DFT results

When NaH3Se2O6 (P21/c) is measured, the optical gap is 4.95 eV (α, single crystal, 293 K, optical absorption edge). According to optB86b-vdW, NaH3Se2O6 (P2_1/c, no. 14) has a calculated band gap of 4.1 eV. According to SCAN, Ba2B6O9(OH)4 (P2_1, no. 4) has a calculated band gap of 6.0 eV. In experiments on CuAlTe2 (I-42d), the band gap is 2.18 eV (single crystal, 80 K, absorption edge from transmission and reflection). According to HSE06 hybrid DFT, chalcopyrite CuAlTe2 (lattice parameters and atomic positions from r2SCAN+rVV10) has a calculated band gap of 2.3 eV. At the r2SCAN+D4 level, tetragonal SrC2 shows a calculated band gap of 2.0 eV. Experiment gives NaBiO3 (R-3) a band gap of 2.53 eV. According to DFT (PBE), ilmenite NaBiO3 (R-3, no. 148) has a calculated band gap of 1.1 eV. Experimentally, Na3Sb (P63/mmc) has a band gap of 1.1 eV (α). According to G0W0@HSE06, hexagonal Na3Sb (P63/mmc) (on the r2SCAN+rVV10 structure) has a calculated band gap of 1.5 eV. At the revPBE level, cubanite (CuFe2S3) (Pnma) shows a calculated band gap of 0.3 eV. Experimentally, Bi2Te3 (R-3m) has a band gap of 0.15 eV (tellurobismuthite). At the QSGW with the vertex level, tellurobismuthite (Bi2Te3) (lattice parameters and atomic positions from r2SCAN+rVV10) shows a calculated band gap of 0.9 eV. According to RPBE, orthorhombic BaBr2 has a calculated band gap of 4.6 eV. At the r2SCAN0 level, EuBiW2O9 (Pnma, no. 62) shows a calculated band gap of 4.2 eV. According to DD-r2SCANH with spin-orbit coupling, TlInP2Se6 (P-1, no. 2) (lattice parameters and atomic positions from r2SCAN+rVV10) has a calculated band gap of 2.4 eV. At the B3LYP level, Mg48Si34O85(OH)62 (Pm) shows a calculated band gap of 6.6 eV. At the HSE06 hybrid DFT level, red bronze KMo3O9 (C2/m) (on the r2SCAN+U structure) shows a calculated band gap of 1.0 eV. Measurements on Ag2MoO4 (Fd-3m) find an optical gap of 3.38 eV (the highest of five samples, the lowest being 3.30 eV, at an unstated temperature, by diffuse reflectance, on a powder). At the HSE06 with spin-orbit coupling level, Ag2MoO4 (Fd-3m) (on the r2SCAN structure) shows a calculated band gap of 3.5 eV. Experimentally, SrBi2O6 (P-31m) has an optical gap of 1.93 eV (diffuse reflectance). According to TASK, SrBi2O6 (P-31m, no. 162) (at the r²SCAN equilibrium geometry) has a calculated band gap of 2.3 eV. In the lab, Ba2YGaTe5 (Cmc21) shows a band gap of 1.08 eV (powder, diffuse reflectance). According to B3LYP, Ba2YGaTe5 (Cmc2_1, no. 36) has a calculated band gap of 1.6 eV.